DFT results

1. intermetallic Au5Ga2SnPb (space group Cm, No. 8): HSE06 V/N 20.8 Å^3/atom
2. intermetallic Cu5Zn4In (space group P4/mmm, No. 123): PBEsol V/N 13.1 Å^3/atom
3. intermetallic CaAgGa4 (space group C2/m, No. 12): PET-OMAD-S (machine-learned potential) V/N 19.2 Å^3/atom
4. K2HfH6 (potassium hafnium hydride) (space group P-62m, No. 189): r2SCAN V/N 12.5 Å^3/atom
5. ordered Rb0.5Cs0.5Au2As0.25P0.75 (space group C222, No. 21): PBEsol V/N 32.0 Å^3/atom
6. ScGeSe (space group P4/nmm, No. 129): PET-OMat-S (machine-learned potential) V/N 19.7 Å^3/atom
7. intermetallic CaNi2Ga2 (space group P4/nmm, No. 129): WC V/N 16.3 Å^3/atom
8. MgPtPdAl (space group F-43m): r2SCAN V/N 14.8 Å^3/atom
9. ordered Cd0.4Hg0.6S0.2Te0.8 (space group Cm, No. 8): PET-MAD-S 1.6 (machine-learned potential) V/N 33.3 Å^3/atom
10. Ga2Si2O7 (space group C2/m, No. 12): PBEsol V/N 10.4 Å^3/atom
11. CaCoSi (calcium cobalt silicide) (space group P4/nmm, No. 129): r2SCAN+rVV10 V/N 18.7 Å^3/atom
12. ordered PbS0.2Se0.4Te0.4 (space group Imm2, No. 44): MACE-MPA-0 (machine-learned potential) V/N 31.8 Å^3/atom
13. rock salt NpSb: HSE06 V/N 30.2 Å^3/atom [experiment: volume = 30.58 Å³/atom (diffraction)]
14. Cs2In2As2O (space group C2/m, No. 12): r2SCAN V/N 30.2 Å^3/atom
15. Ag6BiAsO8 (space group R3): optB88-vdW (remark: doubtful: it relaxed to a cell whose proportions differ from the given one's by over 8%) V/N 15.1 Å^3/atom
16. intermetallic Au3Ag (space group Cmmm, No. 65): HSE06 V/N 17.6 Å^3/atom
17. Au2Ag3 (space group Immm): EAM (force field) V/N 16.8 Å^3/atom
18. Ti2Ni3Si4 (titanium nickel silicide) (space group P-3m1, No. 164): PBEsol V/N 13.9 Å^3/atom
19. intermetallic RuPt5 (space group P4/mmm, No. 123): SevenNet-l3i5 (machine-learned potential) V/N 15.5 Å^3/atom
20. ordered Zn0.75Hg0.25S0.75Te0.125Se0.125 (space group Imm2, No. 44): r2SCAN V/N 22.5 Å^3/atom
21. ZnCd5S2SeTe3 (space group Cm, No. 8): Stillinger-Weber (force field) V/N 28.7 Å^3/atom
22. ordered Cs1.5Na0.5AuAs (space group Pm, No. 6): r2SCAN V/N 34.9 Å^3/atom
23. K2NaAu3C6 (space group C2/m): PBEsol V/N 21.5 Å^3/atom
24. NaCuS (sodium copper sulfide) (space group Cmcm, No. 63): PBEsol V/N 17.6 Å^3/atom
25. YPd2Si2 (yttrium palladium silicide) (space group I4/mmm, No. 139): r2SCAN V/N 17.0 Å^3/atom
26. Hf4Zr2CO2 (space group C2/m, No. 12): r2SCAN V/N 15.8 Å^3/atom
27. intermetallic Ca4Zn3 (space group Fmmm, No. 69): PBEsol V/N 26.5 Å^3/atom
28. Zr2TiCo2Si3 (zirconium titanium cobalt silicide) (space group Cmc21, No. 36): HSE06 V/N 14.6 Å^3/atom
29. La3GaB (lanthanum gallium boride) (space group C2/m, No. 12): r2SCAN (remark: doubtful: a reported test of magnetic order or of stability may not show what is said of it) V/N 26.6 Å^3/atom
30. intermetallic YScPt2 (space group P4/mmm, No. 123): r2SCAN V/N 19.4 Å^3/atom
31. intermetallic BaAu3Tl3 (space group Pmmn, No. 59): r2SCAN V/N 26.5 Å^3/atom
32. alpha-quartz SiO2 (space group P3221, No. 154): PBEsol V/N 12.9 Å^3/atom [experiment: volume = 12.58 Å³/atom (298 K, diffraction)]